First-principles data

PET-OMAD-S (machine-learned potential) gives Cs3KNa4Se4 (space group P-43m) a ΔH_f of -0.94 eV per atom.

r2SCAN gives mercury indium sulfide (HgIn2S4) (space group Fd-3m) a ΔH_f of -0.67 eV per atom.

PBE+D3(BJ) gives zinc-blende cadmium oxide (remark: doubtful: it includes the strain energy of another functional's geometry) a ΔH_f of -0.99 eV per atom. Experimentally, CdO (monteponite, Fm-3m) has a formation enthalpy of -61.7 kcal/mol (298 K).

PBEsol gives ordered HgS0.5Se0.5 (space group P3m1) (remark: doubtful) a ΔH_f of -0.22 eV per atom.

AM05 predicts that LiTi2S4 (space group Fd-3m) has a ΔH_f of -1.47 eV per atom.

r2SCAN predicts that TaNb2W3C5 (space group Cm) has a ΔH_f of -0.31 eV per atom.

SevenNet-l3i5 (machine-learned potential) predicts that Cs4Ag3AuO4 (space group Fmm2) has a ΔH_f of -0.80 eV per atom.

r2SCAN predicts that Cu3TaSe2S2 (space group Cmm2) has a ΔH_f of -0.67 eV per atom.

rev-vdW-DF2 gives a two-dimensional structure of Pt3TeSSe4 a ΔH_f of -0.25 eV per atom.

PBE gives TiNbRu2 (space group P4/mmm) (remark: doubtful: it includes the strain energy of another functional's geometry) a ΔH_f of -0.48 eV per atom.

TPSS predicts that ZrO2 (space group Pca21) (remark: doubtful: it includes the strain energy of another functional's geometry) has a ΔH_f of -3.50 eV per atom. In experiments on ZrO2 (phase not stated), the formation enthalpy is -1090 kJ/mol (298 K).

r2SCAN+D3(BJ)-ATM predicts that SnGeSi4O12 (space group C2) has a ΔH_f of -2.56 eV per atom.

r2SCAN gives InScAl2O6 (space group P21/c) (remark: doubtful: it includes the strain energy of another functional's geometry) a ΔH_f of -2.91 eV per atom.

PBE gives Ba2ZrTiO6 (space group P4/mmm) a ΔH_f of -3.18 eV per atom.

PET-OMat-S (machine-learned potential) gives W2Mo3 (space group C2/m) a ΔH_f of -0.01 eV per atom.

rev-vdW-DF2 gives γ-gallium selenide a ΔH_f of -0.57 eV per atom. Measurements on GaSe (P-6m2) find a formation enthalpy of -159 kJ/mol, or -0.824 eV/atom (298 K).

PET-OMAD-S (machine-learned potential) predicts that HfTaNbC3 (space group Imm2) has a ΔH_f of -0.81 eV per atom.

PET-MAD-S 1.6+D3(BJ) (machine-learned potential) predicts that ordered Sc0.625Al0.375N (space group Cmm2) has a ΔH_f of -1.95 eV per atom.

PBE gives Mg5CdO6 (space group C2/m) a ΔH_f of -2.40 eV per atom.

PBE+D3(BJ) predicts that HfZr2SnSe8 (space group C2/m) has a ΔH_f of -1.07 eV per atom.

PBEsol predicts that TaMn2Al (space group Fm-3m) has a ΔH_f of -0.31 eV per atom.

SevenNet-l3i5 (machine-learned potential) predicts that BaPb3S2O10 (space group Cm) has a ΔH_f of -1.66 eV per atom.

PET-OMat-S (machine-learned potential) gives Cd6Hg2MgZnSe10 (space group P1) a ΔH_f of -0.60 eV per atom.

PET-OMat-S (machine-learned potential) predicts that Sn2GeSi7C2 (space group Cm) has a ΔH_f of 0.33 eV per atom.